Compound	Symmetry	System	Functional	Remark	Result	measured
ZrSiSb	P4/nmm	-	PBE	-	bulk modulus K 107 GPa	-
trigonal NiMnS₂	P3̄m1, no. 164	-	r2SCAN	-	computed minimum direct band gap 0.84 eV	-
monoclinic FePd₂O₆	P2, no. 3	-	r2SCAN+U	the magnetic order is undecided	magnetic moment per atom 0.11 Bohr magnetons per atom	-
tetragonal Mn₆FeOsIr₂	I4₁md, no. 109	-	r2SCAN	-	volume 13.6 Å^3/atom	-
tetragonal Cs₃Ag₂Cl₅	P4̄m2, no. 115	-	r2SCAN+rVV10	-	computed minimum direct band gap 2.67 eV	-
trigonal Mg₃W₂Cl₁₂	P3̄1m, no. 162	-	r2SCAN+rVV10	-	site magnetic moment (max.) 1.70 μB; saturation magnetic polarisation Js 0.00 T	-
tetragonal NaLiBa₂H₆	P4mm, no. 99	-	r2SCAN	-	crystallographic density Dx 3.18 g/cc; energy above the convex hull of competing phases 82 meV atom⁻¹; atomisation energy per atom 2.55 eV/atom	-
chalcopyrite copper indium ditelluride	-	-	HSE06	-	computed minimum direct band gap 1.02 eV	band gap = 0.95 eV (chalcopyrite, 298 K)
SmBi2O4Br	P4/mmm	-	r2SCAN+rVV10	-	E_f -2.20 eV/atom	-
rhombohedral nickel(II) tellurite	R3̄, no. 148	-	r2SCAN+rVV10	-	magnetic moment per atom 0.00 Bohr magnetons per atom	-
cubic ScNi	Pm3̄m, no. 221	-	PBE	-	magnetic moment per atom 0.00 Bohr magnetons per atom	-
hexagonal V₂WGaB₅	P6̄m2, no. 187	-	PBE	-	E_f -0.56 eV/atom	-
monoclinic niobium(IV) iodide	C2/m, no. 12	-	r2SCAN+D4	-	volume 37.2 Å^3/atom	-
orthorhombic tin dichloride	Pmn2₁, no. 31	-	HSE06	-	computed electronic band gap 3.40 eV	SnCl2 (Pnma): band gap = 3.9 eV (300 K, diffuse reflectance)
tetragonal gadolinium disilicide	-	-	r2SCAN	-	crystallographic density Dx 6.08 g/cc; energy above the convex hull of competing phases 33 meV atom⁻¹; atomisation energy per atom 5.03 eV/atom; electronic DOS g(EF) 0.46 per eV per atom	density = 6.19 g/cm³ (tetragonal, theoretical density)
monoclinic LiFeF₄	P2₁/c, no. 14	element: Li	r2SCAN+U	-	energy above hull (E_hull) of the Li-free host framework 29 meV atom⁻¹	-
α-sodium ferrite	-	-	r2SCAN+U	-	volume 10.6 Å^3/atom	NaFeO2 (Pna21): volume = 13.60 Å³/atom (diffraction)
AgScZrSe4	Imma	-	PBE	-	magnetic moment per atom 0.00 Bohr magnetons per atom	-
trigonal KNaSO₄	P3m1, no. 156	-	HSE06	-	E_f -1.90 eV/atom	-
rhombohedral Au₂CdIn₂Bi	R3m, no. 160	-	r2SCAN	-	E_f -0.18 eV/atom	-
triclinic K₃BO₃	P1̄, no. 2	-	PBE	-	magnetic moment per atom 0.00 Bohr magnetons per atom	-
orthorhombic europium(II) metasilicate	P2₁2₁2₁, no. 19	-	r2SCAN	-	volume 14.1 Å^3/atom	-
YAcPdSe3	Cmcm	-	r2SCAN	-	crystallographic density Dx 7.40 g/cc; energy above the convex hull of competing phases 25 meV atom⁻¹; atomisation energy per atom 5.12 eV/atom	-
tetragonal LuY₅Pt₄	P4/mbm, no. 127	-	r2SCAN	-	computed electronic band gap 0.00 eV	-
orthorhombic potassium aurate(III)	Cmcm, no. 63	-	PBE	-	volume 20.6 Å^3/atom	KAuO2 (Pmmm): volume = 15.75 Å³/atom (diffraction)
hexagonal ScAuIn	P6̄2m, no. 189	-	r2SCAN	-	crystallographic density Dx 9.67 g/cc; energy above the convex hull of competing phases 5 meV atom⁻¹; atomisation energy per atom 4.03 eV/atom; electronic DOS g(EF) 0.23 per eV per atom	-
tetragonal Ag₂ReO₄	I4̄2m, no. 121	-	r2SCAN	-	volume 29.6 Å^3/atom	-
monoclinic K₂Co₂O₅	C2/m, no. 12	-	r2SCAN+rVV10	-	computed minimum direct band gap 1.36 eV	-
orthorhombic RbBi	P2₁2₁2₁, no. 19	-	HSE06+D3	-	E_f -0.41 eV/atom	-
trigonal Zr₂O	P312, no. 149	-	r2SCAN	-	E_f -1.96 eV/atom	-
rhombohedral Rb₂Zr₄O₉	R3m, no. 160	-	r2SCAN	-	crystallographic density Dx 4.84 g/cc; atomisation energy per atom 6.60 eV/atom	-
monoclinic Ca₂Pt₂Sn	C2/c, no. 15	-	r2SCAN	-	volume 22.6 Å^3/atom	-